With r²SCAN, we obtain for LaNi3Sn2 (space group P6/mmm) a volume of 18.5 Å³/atom. Calculations on KNiSnO4 (space group C2) with r2SCAN+U yield a formation energy of -1.60 eV/atom. With r2SCAN+rVV10, we obtain for K2Te5 (space group Cmce) a volume of 36.8 Å³/atom. Calculations on Rb3CuO3 (space group Cmcm) with r²SCAN yield a volume of 21.4 Å³/atom. Calculations on AgPdF4 (space group P21/c) with r²SCAN yield a volume of 13.4 Å³/atom. With r²SCAN, we obtain for Y2TeI4 (space group C2/m) a volume of 38.1 Å³/atom. Calculations on KMnCrF6 (space group P4/nmm) with GGA-PBE yield a calculated band gap of 1.48 eV. Calculations on Cd2OS (space group Pmn21) with HSE yield a volume of 20.2 Å³/atom. With r²SCAN, we obtain for Cr3Ge (space group Pm-3n) (no spin) a formation energy of 0.09 eV/atom. With GGA-PBE, we obtain for Ca2PI (space group R-3m) a calculated band gap of 1.69 eV. Calculations on Li6SrON2 (space group R-3m) with r²SCAN yield a formation energy of -0.92 eV/atom. Experiment gives GdPd3 (Pm-3m) a saturation moment per atom of 1.75 μB (cubic AuCu3 type, 1.8 K, isothermal magnetisation). With r²SCAN, we obtain for GdPd3 (space group Pm-3m) a net magnetic moment of 0.00 μB/atom.